compound; symmetry; system; theory; remark; result; experimental value
CaMg2Sb2; P-3m1; -; Boltzmann equation in r²SCAN; -; "share of the lattice thermal conductivity that is tunnelling between modes at 300 K by the Boltzmann equation in r2SCAN 1.23 %; ratio of the best direction's lattice thermal conductivity to the worst's at 300 K by the Boltzmann equation in r2SCAN 1.16; lattice thermal conductivity in its worst direction at 300 K by the Boltzmann equation in r2SCAN 4.80 W/(m K); mean width of the phonons, as a share of their frequency, in r2SCAN at 300 K 1.4 %; mean lattice thermal conductivity at 300 K by the Boltzmann equation in r2SCAN 5.29 W/(m K)"; thermal conductivity 4.55 W/(m K) (polycrystal, 295 K, laser flash)
Nb3Pd(113); Cmmm; -; DFT (r2SCAN); -; surface energy 2.27 J/m2; -
NaCa3MgFeSi4O14; P1; -; r²SCAN+U; -; lowest optical vibration at Γ 64 cm⁻¹; -
iridarsenite (IrAs2); -; bands: hse06, direction: fastest, kelvin: 300, field: 100, length: 50, height: 0.01; ensemble Monte Carlo (on r²SCAN's valleys corrected by HSE06, with an input set by hand); with an input chosen by hand; "drift velocity of electrons at 100 kV/cm 0.28 10⁷ cm/s; mean energy of electrons at 100 kV/cm 0.061 eV; mean velocity of electrons over their first 50 nm at 100 kV/cm 0.28 10⁷ cm/s; electron mobility along the field by Monte Carlo 40 cm²/(V s)"; -
MoF3; R-3c; -; HSE06 with independent particles, at long wavelengths; -; "long-wave birefringence by independent particles on HSE06's bands 0.024; long-wave refractive index by independent particles on HSE06's bands 1.61"; -
TlHfSe2; R-3m; -; G0W0 from r²SCAN; -; "narrowing of the bands at the Fermi level by G0W0 from r2SCAN -1 %; occupied bandwidth by G0W0 from r2SCAN 0.87 eV; quasiparticle weight Z at the Fermi level by G0W0 from r2SCAN 0.689"; -
TaW2(111); Fmmm; -; r²SCAN+rVV10; -; work function 4.53 eV; -
CaPd2Ga; P6_3/mmc; -; revTPSS; -; volume 18.9 Å³/atom; -
LiAlTe2; I-42d; -; fully quasi-harmonic phonons in HSE06 (with r²SCAN's k-mesh correction); -; mean linear thermal expansion at 300 K in the full quasi-harmonic approximation by HSE06 11.8 10⁻⁶/K; -
Zn2Sn2As3N; C2; -; hybrid DFT (HSE06); -; calculated least direct gap 0.27 eV; -
Cu5Ag4; I4/mmm; -; DFT (r2SCAN); -; volume 14.1 Å³/atom; -
CuSb3; R-3m; -; r²SCAN+rVV10; -; "shear modulus 29 GPa; Young's modulus 78 GPa"; -
SrAl9ZrO15(BO3); P63/m; -; DFT (r2SCAN); -; volume 9.4 Å³/atom; -
Sc6MnBi2(11-20); P-62m; -; DFT (r2SCAN); -; surface energy 1.03 J/m2; -
Pd4GaSn; Pmn2_1; -; OFR2; -; energy of formation -0.58 eV/atom; -
PdAuO2; C2/m; -; DFT (r2SCAN); -; volume 13.9 Å³/atom; -
La2NiTiO6; P2_1/m; -; Meep, on r²SCAN+U with the gap of HSE06; -; "wire-grid extinction ratio at 365 nm 0.2 dB; wire-grid transmittance at 365 nm 96 %"; -
Sr4TiN4; P-1; -; hybrid DFT (HSE06); -; calculated band gap 1.97 eV; -
In; Fm-3m; (111) surface; r²SCAN+rVV10; -; work function 3.96 eV; In (I4/mmm): work function 4.1 eV (approximate)
BaCr2O4; Pmmn; -; hybrid DFT (HSE06); -; calculated least direct gap 4.10 eV; -
MgFe6Ge6; P6/mmm; -; DFT (r2SCAN); -; bulk modulus 127 GPa; -
Y3CoO6; Cmc2_1; -; Boltzmann equation in r²SCAN; without scattering by spins; "ratio of the lattice thermal conductivity in r2SCAN at 300 K in the best direction to that in the worst 1.66; lattice thermal conductivity in r2SCAN at 300 K in the worst direction 2.93 W/(m K); mean lattice thermal conductivity at 300 K by the Boltzmann equation in r2SCAN 3.70 W/(m K)"; -
YMn2B6; Immm; -; DFT (r2SCAN); -; bulk modulus 207 GPa; -
Aurivillius-phase SrBi2Ta2O9; Cmc21; -; DFT (r2SCAN); -; volume 13.8 Å³/atom; volume 13.64 Å³/atom (diffraction)
Bi2Te3O8(TeO3); P2_1/c; -; r²SCAN+rVV10; -; "shear modulus 29 GPa; Young's modulus 73 GPa"; -
Ti3GeO8; C222; -; HSE06, on the structure from r²SCAN, of the electrons alone, at long wavelengths; -; "birefringence in HSE06 0.012; refractive index in HSE06 2.203"; -
Cu2MgSnTe4; I-42m; -; DFT (r2SCAN); -; "density 5.41 g/cm³; energy above competing phases 24 meV/atom; cohesive energy 3.11 eV/atom"; -
Dy2Ni2Cd3; Cmmm; -; r²SCAN with the coupling to phonons; -; Sommerfeld coefficient γ in r2SCAN, with any correction for spin-orbit coupling 11.45 mJ/(mol K²); -
PtAsP; P2_13; -; r²SCAN+rVV10; -; "density 9.99 g/cm³; energy above competing phases 17 meV/atom; cohesive energy 4.92 eV/atom"; -
Gd4SiS3(01-15); R-3m; -; DFT (r2SCAN); -; surface energy 0.94 J/m2; -
Pb2SeS; R-3m; -; r²SCAN+rVV10; -; "density 7.91 g/cm³; energy above competing phases 4 meV/atom; cohesive energy 3.66 eV/atom"; -
GdZnTl; P6_3/mmc; -; DFT (r2SCAN); -; calculated band gap 0.00 eV; -